Calculations on a sheet of Sb2Se2Te (two layers, parallel, Se over Te) with HSE06@PBE yield a calculated bandgap energy of 0.58 eV.

With GW (G0W0@PBE), we obtain for ordered TiPtSi₀.₅Ge₀.₅ (P4̄m2, No. 115) ((2,2) superlattice) a calculated bandgap energy of 1.31 eV.

Experiment gives AlAs (F-43m) a band gap of 2.16 eV (298 K). Calculations on zinc-blende AlAs (F-43m) with PBE0 yield a calculated bandgap energy of 2.91 eV.

Calculations on CsI₃V (P6₃/mmc, No. 194) with PBEsol0 yield a calculated bandgap energy of 3.99 eV.

With r2SCAN, we obtain for ordered Al₀.₅In₀.₅B₂P₂As (P4̄m2, No. 115) ((2,2) superlattice) a calculated bandgap energy of 0.30 eV.

With PBE+D3, we obtain for barium dioxide (BaO₂) (Cmcm, No. 63) a calculated bandgap energy of 2.55 eV.

Measurements on Au (Fm-3m) find a band gap of 0 eV (a metal, no gap). Calculations on gold (Au) with r2SCAN+D3(BJ) yield a calculated bandgap energy of 0.00 eV.

When AgCl (Fm-3m) is measured, the band gap is 3.25 eV. Calculations on rocksalt silver monochloride (Fm3̄m, No. 225) with LDA yield a calculated bandgap energy of 0.60 eV.

Calculations on a 2D sheet of MoSSe (180°-twisted bilayer, S-on-Mo stacking) with HSEsol yield a calculated bandgap energy of 1.42 eV.

With r2SCAN+D3(BJ), we obtain for a 2D sheet of bismuth sulphide (Bi₂S₃) (parallel bilayer, S-on-S stacking) a calculated bandgap energy of 1.32 eV.

Calculations on a 2D sheet of gallium monosulfide (GaS) with optB88-vdW yield a calculated bandgap energy of 2.50 eV.

As measured, SSeW (P3m1) has an optical gap of 1.84 eV (film, 1 layer, photoluminescence band centre). Calculations on SSeW (P6̄m2, No. 187) with HSE06@PBE yield a calculated bandgap energy of 1.30 eV.